Simulation summary

Compound; Symmetry; expt.; Theory; Remark; Result
lithium lanthanum rhodium oxide LiLaRhO4; I4/mcm; -; r2SCAN; -; "maximum on-site magnetic moment 1.47 μ_B; saturation magnetization 0.00 T; ferromagnetic stabilization energy relative to the lowest competing magnetic order -20 meV per magnetic atom"
YbOCl; R-3m; saturation moment per atom = 0.5667 μB (layered trigonal R-3m, single crystal, in a saturating field, in the basal plane, 1.8 K, vibrating sample magnetometry); r2SCAN; the magnetic order is undecided; "maximum on-site magnetic moment 0.92 μ_B; saturation magnetization 0.20 T; ferromagnetic stabilization energy relative to the lowest competing magnetic order 0.0 meV per magnetic atom"
Co3O5B; P2/m; Co3O5B (Pbam): ordered moment = 3.8 μB (for Co, the largest of four cobalt sites, at a low temperature, by neutron diffraction); r2SCAN+U; the magnetic order is undecided; "maximum on-site magnetic moment 2.59 μ_B; saturation magnetization 0.00 T"
Fe5V3O12; C2; -; r2SCAN+U; -; "maximum on-site magnetic moment 3.86 μ_B; saturation magnetization 0.16 T; ferromagnetic stabilization energy relative to the lowest competing magnetic order -47.9 meV per magnetic atom"
CaMn2 intermetallic; P63/mmc; -; r2SCAN; -; "maximum on-site magnetic moment 4.24 μ_B; saturation magnetization 0.00 T; abs(P(E_F)) 0.0 %; ferromagnetic stabilization energy relative to the lowest competing magnetic order -239 meV per magnetic atom"
MnIBr; P3m1; -; r2SCAN+rVV10; -; "maximum on-site magnetic moment 4.49 μ_B; saturation magnetization 0.00 T; ferromagnetic stabilization energy relative to the lowest competing magnetic order -4 meV per magnetic atom"
aluminum chromium tungsten oxide AlCr2WO8; Imm2; -; r2SCAN+U; the magnetic order is undecided; "maximum on-site magnetic moment 2.26 μ_B; saturation magnetization 0.49 T; ferromagnetic stabilization energy relative to the lowest competing magnetic order 1 meV per magnetic atom"
NiFeO4H2; Fdd2; -; r2SCAN; -; "maximum on-site magnetic moment 3.12 μ_B; saturation magnetization 0.38 T; abs(P(E_F)) 98 %; ferromagnetic stabilization energy relative to the lowest competing magnetic order -59.5 meV per magnetic atom"
potassium copper manganese selenide KCuMnSe2; Cccm; -; r2SCAN; -; "maximum on-site magnetic moment 4.04 μ_B; saturation magnetization 0.00 T; ferromagnetic stabilization energy relative to the lowest competing magnetic order -251 meV per magnetic atom"
trirutile VTa2O6; -; -; r2SCAN+U; -; "maximum on-site magnetic moment 2.15 μ_B; saturation magnetization 0.00 T"
Lu2NiIn intermetallic; Fm-3m; -; r2SCAN; -; "maximum on-site magnetic moment 0.57 μ_B; saturation magnetization 0.00 T; abs(P(E_F)) 0.0 %; ferromagnetic stabilization energy relative to the lowest competing magnetic order -18.8 meV per magnetic atom"
HoNi4Cd intermetallic; F-43m; -; r2SCAN; 4f moments left out; "maximum on-site magnetic moment 0.22 μ_B; saturation magnetization 0.10 T; abs(P(E_F)) 30 %; ferromagnetic stabilization energy relative to the lowest competing magnetic order 6 meV per magnetic atom"
ZrNiCu2Be2 intermetallic; Cmmm; -; r2SCAN; -; "maximum on-site magnetic moment 0.15 μ_B; saturation magnetization 0.07 T; abs(P(E_F)) 7 %; ferromagnetic stabilization energy relative to the lowest competing magnetic order 5 meV per magnetic atom"
Cr(OH)2F·H2O; P21; -; r2SCAN+U+rVV10; -; "maximum on-site magnetic moment 2.42 μ_B; saturation magnetization 0.00 T; ferromagnetic stabilization energy relative to the lowest competing magnetic order -17 meV per magnetic atom"
Pa2N2Po; I4/mmm; -; r2SCAN; the magnetic order is undecided; "maximum on-site magnetic moment 0.63 μ_B; saturation magnetization 0.23 T; abs(P(E_F)) 100 %; ferromagnetic stabilization energy relative to the lowest competing magnetic order 3 meV per magnetic atom"
MnCo4Ga2Al intermetallic; I4/mmm; -; r2SCAN; -; "maximum on-site magnetic moment 3.23 μ_B; saturation magnetization 0.64 T; abs(P(E_F)) 33 %; ferromagnetic stabilization energy relative to the lowest competing magnetic order 38.3 meV per magnetic atom"
manganese fluoride MnF2; P-31m; MnF2 (rutile, P42/mnm): ordered moment = 5 μB (for Mn); PBE; -; "maximum on-site magnetic moment 4.20 μ_B; saturation magnetization 0.49 T; ferromagnetic stabilization energy relative to the lowest competing magnetic order -54 meV per magnetic atom"
MgCoNi intermetallic; Amm2; -; r2SCAN; -; "maximum on-site magnetic moment 1.86 μ_B; saturation magnetization 0.59 T; abs(P(E_F)) 42 %; ferromagnetic stabilization energy relative to the lowest competing magnetic order 20 meV per magnetic atom"
CoRu2Ga2Al intermetallic; P4/mmm; -; r2SCAN; -; "maximum on-site magnetic moment 0.87 μ_B; saturation magnetization 0.00 T; abs(P(E_F)) 0.0 %; ferromagnetic stabilization energy relative to the lowest competing magnetic order -26 meV per magnetic atom"
Co8Al intermetallic; R-3; -; r2SCAN; -; "maximum on-site magnetic moment 1.98 μ_B; saturation magnetization 1.70 T; abs(P(E_F)) 69 %; ferromagnetic stabilization energy relative to the lowest competing magnetic order 210 meV per magnetic atom"
Ba3N2(CN2)2; C2/m; -; r2SCANh; -; "maximum on-site magnetic moment 0.26 μ_B; saturation magnetization 0.00 T; ferromagnetic stabilization energy relative to the lowest competing magnetic order -256 meV per magnetic atom"
MnCu2Sr2O2Se2; I4/mmm; -; r2SCAN; -; "maximum on-site magnetic moment 3.92 μ_B; saturation magnetization 0.00 T; ferromagnetic stabilization energy relative to the lowest competing magnetic order -40 meV per magnetic atom"
NaCuF3; Pbam; -; r2SCAN; -; "maximum on-site magnetic moment 0.73 μ_B; saturation magnetization 0.00 T; ferromagnetic stabilization energy relative to the lowest competing magnetic order -48 meV per magnetic atom"
lutetium nickel arsenide Lu2Ni14As3; R32; -; r2SCAN; -; "maximum on-site magnetic moment 0.39 μ_B; saturation magnetization 0.11 T; abs(P(E_F)) 35 %; ferromagnetic stabilization energy relative to the lowest competing magnetic order 6 meV per magnetic atom"